{"formula": "KAlSi", "sg": "P-6m2", "xc": "PBEsol", "remark": "doubtful: two programs disagree under PBEsol", "mean lattice thermal conductivity at 300 K [W/(m K)]": 6.994, "lattice thermal conductivity across the c axis at 300 K [W/(m K)]": 9.359, "lattice thermal conductivity along the c axis at 300 K [W/(m K)]": 2.265, "mean lattice thermal conductivity at 300 K with a single isotope of each element [W/(m K)]": 7.101}
{"formula": "GaAl2P3", "sg": "P3m1", "xc": "PET-MAD-S 1.6 (machine-learned potential)", "mean lattice thermal conductivity at 300 K [W/(m K)]": 50.79, "lattice thermal conductivity across the c axis at 300 K [W/(m K)]": 57.82, "lattice thermal conductivity along the c axis at 300 K [W/(m K)]": 36.73, "mean lattice thermal conductivity at 300 K with a single isotope of each element [W/(m K)]": 51.95}
{"formula": "ferroelectric lithium metatantalate", "sg": "R3c, No. 161", "xc": "PBEsol", "remark": "doubtful: two programs disagree under PBEsol", "mean lattice thermal conductivity at 300 K [W/(m K)]": 5.901, "lattice thermal conductivity across the c axis at 300 K [W/(m K)]": 5.198, "mean lattice thermal conductivity at 300 K with a single isotope of each element [W/(m K)]": 5.912, "measured": "thermal conductivity = 4.4 W/(m K) (298 K), thermal conductivity = 4.2 W/(m K) (single crystal)"}
{"formula": "ordered Mg₀.₇₅Zn₀.₂₅O", "sg": "P4/nmm, No. 129", "xc": "r2SCAN", "mean lattice thermal conductivity at 300 K [W/(m K)]": 20.30, "lattice thermal conductivity across the c axis at 300 K [W/(m K)]": 22.30, "lattice thermal conductivity along the c axis at 300 K [W/(m K)]": 16.30, "mean lattice thermal conductivity at 300 K with a single isotope of each element [W/(m K)]": 21.06}
{"formula": "trizirconium tetranitride (Zr₃N₄)", "sg": "R-3m, No. 166", "case": "(0001) biaxial strain, ε = -0.8%", "xc": "PET-OMAD-S (machine-learned potential)", "mean lattice thermal conductivity at 300 K [W/(m K)]": 9.968, "lattice thermal conductivity across the c axis at 300 K [W/(m K)]": 11.25, "lattice thermal conductivity along the c axis at 300 K [W/(m K)]": 7.402, "mean lattice thermal conductivity at 300 K with a single isotope of each element [W/(m K)]": 10.14}
{"formula": "AlP", "sg": "P42/mnm", "case": "-1.5% uniaxial strain along [001]", "xc": "PET-OMAD-S (machine-learned potential)", "mean lattice thermal conductivity at 300 K [W/(m K)]": 34.31, "lattice thermal conductivity across the c axis at 300 K [W/(m K)]": 30.53, "lattice thermal conductivity along the c axis at 300 K [W/(m K)]": 41.88, "mean lattice thermal conductivity at 300 K with a single isotope of each element [W/(m K)]": 34.31, "measured": "unstrained AlP (sphalerite, F-43m): thermal conductivity = 92 W/(m K) (300 K); unstrained AlP (zincblende, F-43m): thermal conductivity = 90 W/(m K) (298 K), thermal conductivity = 0.9 W/(cm K)"}
{"formula": "Ca₂ZnN₂", "sg": "C2/m, No. 12", "xc": "PET-OMat-S (machine-learned potential)", "mean lattice thermal conductivity at 300 K [W/(m K)]": 3.460, "mean lattice thermal conductivity at 300 K with a single isotope of each element [W/(m K)]": 3.503}
{"formula": "CuCdAlTe₃", "sg": "Cm, No. 8", "xc": "PET-MAD-S 1.6 (machine-learned potential)", "mean lattice thermal conductivity at 300 K [W/(m K)]": 5.697, "mean lattice thermal conductivity at 300 K with a single isotope of each element [W/(m K)]": 5.791}
{"formula": "TiGe₃C₄", "sg": "P3m1, No. 156", "xc": "PBEsol", "remark": "doubtful", "mean lattice thermal conductivity at 300 K [W/(m K)]": 109.1, "lattice thermal conductivity along the c axis at 300 K [W/(m K)]": 64.11}
{"formula": "chalcopyrite magnesium silicon arsenide", "sg": "I-42d, No. 122", "xc": "PET-OMAD-S+D3(BJ) (machine-learned potential)", "mean lattice thermal conductivity at 300 K [W/(m K)]": 5.642, "lattice thermal conductivity across the c axis at 300 K [W/(m K)]": 5.794, "lattice thermal conductivity along the c axis at 300 K [W/(m K)]": 5.337, "mean lattice thermal conductivity at 300 K with a single isotope of each element [W/(m K)]": 5.689}
{"formula": "ordered Mg₀.₂₅Cd₀.₇₅Se", "sg": "P-43m, No. 215", "xc": "PBEsol", "mean lattice thermal conductivity at 300 K [W/(m K)]": 5.497, "mean lattice thermal conductivity at 300 K with a single isotope of each element [W/(m K)]": 5.587}
{"formula": "Y₂TaVO₈", "sg": "I-4m2, No. 119", "xc": "r2SCAN", "mean lattice thermal conductivity at 300 K [W/(m K)]": 4.006, "lattice thermal conductivity across the c axis at 300 K [W/(m K)]": 3.800, "lattice thermal conductivity along the c axis at 300 K [W/(m K)]": 4.418, "mean lattice thermal conductivity at 300 K with a single isotope of each element [W/(m K)]": 4.008}
{"formula": "SnSi3", "sg": "P-6m2", "xc": "PET-MAD-S 1.6 (machine-learned potential)", "mean lattice thermal conductivity at 300 K [W/(m K)]": 42.11, "lattice thermal conductivity across the c axis at 300 K [W/(m K)]": 51.65, "lattice thermal conductivity along the c axis at 300 K [W/(m K)]": 23.02, "mean lattice thermal conductivity at 300 K with a single isotope of each element [W/(m K)]": 46.48}
{"formula": "ceria (ceric oxide)", "xc": "PET-OMat-S (machine-learned potential)", "mean lattice thermal conductivity at 300 K [W/(m K)]": 12.07, "mean lattice thermal conductivity at 300 K with a single isotope of each element [W/(m K)]": 12.08, "measured": "thermal conductivity = 12.1 W/(m K) (typical insulator ceramic)"}
{"formula": "TiSnGe₂O₈", "sg": "Imm2, No. 44", "xc": "r2SCAN", "remark": "doubtful: two programs disagree under PBEsol", "mean lattice thermal conductivity at 300 K [W/(m K)]": 12.02, "mean lattice thermal conductivity at 300 K with a single isotope of each element [W/(m K)]": 12.24}
{"formula": "montroydite (HgO)", "sg": "Pnma", "xc": "rev-vdW-DF2", "remark": "doubtful: two programs disagree under rev-vdW-DF2", "mean lattice thermal conductivity at 300 K [W/(m K)]": 3.445, "mean lattice thermal conductivity at 300 K with a single isotope of each element [W/(m K)]": 3.455}
{"formula": "LiCaP", "sg": "P4/nmm, No. 129", "xc": "r2SCAN", "mean lattice thermal conductivity at 300 K [W/(m K)]": 7.015, "lattice thermal conductivity across the c axis at 300 K [W/(m K)]": 7.571, "lattice thermal conductivity along the c axis at 300 K [W/(m K)]": 5.904, "mean lattice thermal conductivity at 300 K with a single isotope of each element [W/(m K)]": 7.255}
{"formula": "aluminium arsenide (AlAs)", "sg": "P4₂/mnm, No. 136", "xc": "PET-OMat-S (machine-learned potential)", "mean lattice thermal conductivity at 300 K [W/(m K)]": 25.86, "lattice thermal conductivity across the c axis at 300 K [W/(m K)]": 21.39, "lattice thermal conductivity along the c axis at 300 K [W/(m K)]": 34.81, "mean lattice thermal conductivity at 300 K with a single isotope of each element [W/(m K)]": 25.86, "measured": "AlAs (F-43m): thermal conductivity = 84 W/(m K) (bulk, approximate value), thermal conductivity = 98 W/(m K) (300 K), thermal conductivity = 91 W/(m K) (300 K, handbook value)"}
{"formula": "NaCaHgSb", "sg": "F-43m, No. 216", "xc": "r2SCAN", "mean lattice thermal conductivity at 300 K [W/(m K)]": 0.810, "mean lattice thermal conductivity at 300 K with a single isotope of each element [W/(m K)]": 0.812}
{"formula": "ordered Ge₀.₅Si₀.₅C", "sg": "P-4m2, No. 115", "xc": "PET-OMAD-S (machine-learned potential)", "mean lattice thermal conductivity at 300 K [W/(m K)]": 208.6, "lattice thermal conductivity across the c axis at 300 K [W/(m K)]": 220.2, "lattice thermal conductivity along the c axis at 300 K [W/(m K)]": 185.5, "mean lattice thermal conductivity at 300 K with a single isotope of each element [W/(m K)]": 342.4}
{"formula": "SnGeSi4", "sg": "I-4m2", "case": "+1.2% shear strain between [110] and [001]", "xc": "PET-OMAD-S (machine-learned potential)", "mean lattice thermal conductivity at 300 K [W/(m K)]": 26.47, "lattice thermal conductivity across the c axis at 300 K [W/(m K)]": 30.86, "lattice thermal conductivity along the c axis at 300 K [W/(m K)]": 17.69, "mean lattice thermal conductivity at 300 K with a single isotope of each element [W/(m K)]": 29.06}
{"formula": "LaAgO2", "sg": "P63/mmc", "xc": "PBEsol", "remark": "doubtful: two programs disagree under PBEsol", "mean lattice thermal conductivity at 300 K [W/(m K)]": 8.972, "lattice thermal conductivity across the c axis at 300 K [W/(m K)]": 8.450, "lattice thermal conductivity along the c axis at 300 K [W/(m K)]": 10.02, "mean lattice thermal conductivity at 300 K with a single isotope of each element [W/(m K)]": 9.029}
{"formula": "8H-carborundum", "case": "(0001) biaxial strain, ε = +1%", "xc": "PET-OMat-S (machine-learned potential)", "mean lattice thermal conductivity at 300 K [W/(m K)]": 270.0, "lattice thermal conductivity across the c axis at 300 K [W/(m K)]": 304.0, "lattice thermal conductivity along the c axis at 300 K [W/(m K)]": 202.0, "mean lattice thermal conductivity at 300 K with a single isotope of each element [W/(m K)]": 299.9, "measured": "SiC (6H, P63mc): thermal conductivity = 4.9 W/(cm K), or 490 W/(m K) (single crystal, in the basal plane, 300 K, n-type, N impurity 1e17 per cm3, longitudinal heat flow); unstrained SiC (4H, P63mc): thermal conductivity = 4.9 W/(cm K) (300 K); unstrained SiC (6H, P63mc): thermal conductivity = 273 W/(m K) (single crystal, along c, 300 K, semi-insulating)"}
{"formula": "sodium yttrium oxide (NaYO₂)", "sg": "I4₁/amd, No. 141", "xc": "PET-OMat-S (machine-learned potential)", "mean lattice thermal conductivity at 300 K [W/(m K)]": 8.576, "lattice thermal conductivity across the c axis at 300 K [W/(m K)]": 9.754, "lattice thermal conductivity along the c axis at 300 K [W/(m K)]": 6.220, "mean lattice thermal conductivity at 300 K with a single isotope of each element [W/(m K)]": 8.577}